Benchmark for TlInS2 (R-3m)

### Lattice constant c
| source | value | notes |
|---|---|---|
| r2SCAN | 22.43 Å | calculated |
| lab | 22.23 Å | α-NaFeO2 type, 298 K |

### Lattice constant a
| source | value | notes |
|---|---|---|
| r2SCAN | 3.872 Å | calculated |
| lab | 3.83 Å | α-NaFeO2 type, 298 K |
| lab | 3.819 Å | diffraction |

### Volume
| source | value | notes |
|---|---|---|
| MACE-MPA-0 (machine-learned potential) | 24.8 Å³/atom | calculated |
| RPBE | 25.91 Å³/atom | calculated |
| r2SCAN | 24.25 Å³/atom | calculated |
| HSE06 | 24.25 Å³/atom | calculated |
| rev-vdW-DF2 | 24.21 Å³/atom | calculated |
| PBE | 24.89 Å³/atom | calculated |
| lab | 23.39 Å³/atom | diffraction |